LaBiRu<sub>2</sub>O<sub>6</sub> in R3, point defect V<sub>O</sub> (q = 0) (5-fold site), supercell size: 30 atoms / DFT-r2SCAN (remark: doubtful: the average over energy may be far from the value at the Fermi level itself, and can even change the other way) / DOS near E<sub>F</sub> (about ±0.4 eV) 0.643 states/eV per atom
LiOH in P4/nmm, point defect Li<sub>i</sub> (q = 0), 48-atom supercell, referenced to the pure elements / MS-PBEl (remark: doubtful: it includes the strain energy of another functional's geometry) / defect formation energy 1.43 eV
Sn3Ge2 in F222, Sb substituting for Sn (site 2 of 3), 1 in 18 / DFT-r2SCAN / a-axis length 6.238 Å / lattice constant b 6.239 Å / unit cell dimension c 31.24 Å / mean dopant-site bond length (CN = 4) 2.785 Å / atomic volume change ΔΩ/Ω<sub>0</sub> 1.033 %
Y<sub>2</sub>ScAu(010) slab in Imm2, 12.7 Å thick / DFT-r2SCAN / DOS near E<sub>F</sub> (about ±0.2 eV) 1.317 states/eV per atom
Mg2IrZn2 in C2/c, (001) surface, 6.6 Å film / DFT-HSE06 (remark: doubtful: it includes the strain energy of another functional's geometry) / γ<sub>surf</sub> 1.24 J/m2
TiVInC in P-3m1, point defect v<sub>C</sub> (q = 0) (next to 6 V), 32-atom supercell, referenced to the pure elements / DFT-PBEsol / defect formation energy 2.94 eV
ZrSnPtSeS<sub>5</sub> in Cm / MS1 (remark: doubtful: it includes the strain energy of another functional's geometry) / ΔH<sub>mix</sub> relative to ZrSnPtS<sub>6</sub> (Cm) and ZrSnPtSe<sub>6</sub> (Cm) -5.145 meV atom⁻¹
YGa<sub>2</sub>AlN<sub>4</sub> in Pmm2, point defect S<sub>N</sub> (next to 2 Al and 2 Ga), x_S = 12.5% / DFT-HSE06 / calculated widest band gap in the vicinity of the Fermi level 1.999 eV / calculated electronic gap between occupied and empty levels 0.000 eV
Ca2LaRuO6 in R-3, point defect Ir_Ru, sublattice concentration 1/4 / DFT-HSE06 (remark: doubtful) / calculated widest band gap in the vicinity of the Fermi level 1.233 eV
ordered In<sub>0.2</sub>Al<sub>0.8</sub>P in I-4 / DFT-PBEsol / stiffness matrix element C13 63.62 GPa / stiffness matrix element C33 121.3 GPa / stiffness matrix element C44 55.86 GPa / Hill-averaged Poisson ratio 0.280 / calculated Vickers hardness (empirical relation) 6.455 GPa / longitudinal sound velocity v<sub>l</sub> (polycrystalline) 6.892 km s⁻¹
CuC4N6 in P42/mnm / HSEsol / maximum atom-resolved spin moment 0.759 μ_B / median energy of optical transitions 9.309 eV; vs observed: CuC4N6 (Pnnm): ordered moment = 1.05 μB (powder, for Cu)
Te in P3<sub>1</sub>21, point defect Be<sub>Te</sub>, x_Be = 3.7% / PBEsol+D3 (remark: doubtful: the k-mesh, or the interpolation on it, may be too coarse) / calculated electronic gap between occupied and empty levels 0.000 eV
LaRu<sub>2</sub>Sb<sub>2</sub>(101) slab in I4/mmm, 12.3 Å thick / MACE-MPA-0 (machine-learned potential) / γ<sub>surf</sub> 1.08 J/m2
WMoAs2Br2 in P3m1, S substituting for Br (next to 3 Mo), 1 in 8 / HSE06+D3(BJ) / calculated widest band gap in the vicinity of the Fermi level 0.604 eV / calculated electronic gap between occupied and empty levels 0.000 eV
TiWCo<sub>8</sub>Al<sub>2</sub> in P3m1, point defect V<sub>Al</sub> (q = 0) (next to 3 Al, 12 Co and 1 Ti), 36-atom supercell, referenced to the pure elements / DFT-PBEsol / defect formation energy 2.82 eV
Ca<sub>2</sub>PtO<sub>4</sub>(100) slab in Pbam, 8.6 Å thick / DFT-r2SCAN / calculated bandgap energy 0.63 eV